Computed values

NaAsSeS [Cc]; r2SCAN+rVV10; atomic volume 24.2 A^3/atom
Zr2WPd [Fm-3m], no spin; r2SCAN+rVV10; atomic volume 18.2 A^3/atom
beta-TaON [P21/c]; r²SCAN; atomic volume 10.7 A^3/atom [lab value: volume 10.76 Å³/atom (diffraction)]
lead dioxide [P-3m1]; r²SCAN; atomic volume 15.2 A^3/atom [lab value: PbO2 (P42/mnm): volume 13.88 Å³/atom (diffraction)]